DFT results

CdZrO$_3$ (cadmium zirconium oxide) (R$\bar{3}$, no. 148)
functional: HSE06
computed band-gap energy: 4.75 eV

LiMgCd2BeInS6 (P2/m)
functional: HSE06
computed band-gap energy: 2.86 eV

Re2CoOs (Cmcm)
functional: r2SCAN
computed band-gap energy: 0.00 eV

Bi$_2$TeS$_2$ (R$\bar{3}$m, no. 166)
functional: HSE06+D3
computed band-gap energy: 1.82 eV

Fe4As5Se3 (P1)
functional: r2SCAN
computed band-gap energy: 0.00 eV

CeYAl$_2$O$_6$ (cerium yttrium aluminum oxide) (R32, no. 155)
functional: r²SCAN+U
computed band-gap energy: 1.87 eV

In2Se3 (R3m), start: r²SCAN
functional: GW (G0W0 from r²SCAN)
computed band-gap energy: 1.50 eV
measured: band gap 1.42 eV (alpha, 3R rhombohedral, single crystal, UV-vis absorption)

MoSn$_{15}$Ge$_{31}$Si$_{16}$As (P1, no. 1)
functional: HSE06
computed band-gap energy: 0.69 eV

LiMg$_7$Hg$_{23}$BS$_{32}$ (Cm, no. 8)
functional: HSEsol
computed band-gap energy: 1.39 eV

wulfenite (PbMoO$_4$) (I4$_1$/a, no. 88)
functional: G0W0 with spin-orbit coupling
computed band-gap energy: 4.12 eV

y-Y$_2$Si$_2$O$_7$
functional: HSE06
computed band-gap energy: 7.07 eV

Tl$_2$Cu$_7$Mg$_{16}$Al$_7$Se$_{32}$ (Amm2, no. 38)
functional: r²SCANh
computed band-gap energy: 1.29 eV

ZnBe$_4$PoTe$_4$ (R3m, no. 160)
functional: HSE06 with spin-orbit coupling
computed band-gap energy: 0.84 eV

RbCuTiO3 (Cmcm)
functional: r²SCAN+rVV10
computed band-gap energy: 1.51 eV

MoO$_3$ (molybdenum oxide) (P$\bar{6}$2m, no. 189)
functional: HSE06
computed band-gap energy: 3.19 eV
measured: MoO3 (orthorhombic alpha-MoO3, Pnma): band gap 3.2 eV

V$_2$W$_8$Mo$_2$O$_{35}$ (vanadium tungsten molybdenum oxide) (P1, no. 1)
functional: DD-RSH-CAM with spin-orbit coupling
computed band-gap energy: 3.90 eV

Ni(C$_4$H$_6$N$_8$)(N$_3$)$_2$ (P$\bar{1}$, no. 2)
functional: r2SCAN
computed band-gap energy: 2.34 eV

Cs$_2$AgI$_3$ (cesium silver iodide) (Pnma, no. 62)
functional: HSE06
computed band-gap energy: 3.82 eV

monoclinic CaGa$_2$O$_4$
functional: HSE06
computed band-gap energy: 4.88 eV

PdCd$_{15}$Ge$_8$Si$_8$P$_{32}$ (P$\bar{4}$, no. 81)
functional: r²SCANh
computed band-gap energy: 0.74 eV

RaAgAuGeS$_4$ (C2, no. 5)
functional: DD-r²SCANH with spin-orbit coupling
computed band-gap energy: 2.19 eV

Ti$_3$Ni$_4$Si$_4$ (titanium nickel silicide) (Immm, no. 71)
functional: r2SCAN
computed band-gap energy: 0.00 eV

CdZn3Se4 (P-43m)
functional: HSE06
computed band-gap energy: 2.16 eV
measured: CdZn3Se4 (alloy, F-43m): band gap 2.46 eV (film, 15 K, photoluminescence)

NaMg3AlTe5 (P213)
functional: HSE06
computed band-gap energy: 2.97 eV

Ag$_5$CuV$_2$O$_8$ (silver copper vanadium oxide) (P1, no. 1)
functional: HSE06
computed band-gap energy: 1.72 eV

Li$_2$VS$_2$ (lithium vanadium sulfide) (P$\bar{3}$m1, no. 164)
functional: HSE06
computed band-gap energy: 3.60 eV

InGeAsO$_6$ (P312, no. 149)
functional: HSE06
computed band-gap energy: 3.98 eV

La$_4$Nd$_2$O$_9$ (lanthanum neodymium oxide) (C2/m, no. 12)
functional: HSE06
remark: 4f levels left out
computed band-gap energy: 4.89 eV

CdZnGaAlSbAsS2 (P21)
functional: G0W0 with spin-orbit coupling
computed band-gap energy: 2.17 eV

Hf3PbB5 (R-3m)
functional: r2SCAN
computed band-gap energy: 0.00 eV

Rb3NbTeS3 (P1)
functional: HSE06
computed band-gap energy: 2.55 eV

half-Heusler MnPtBi
functional: r²SCAN+rVV10
computed band-gap energy: 0.00 eV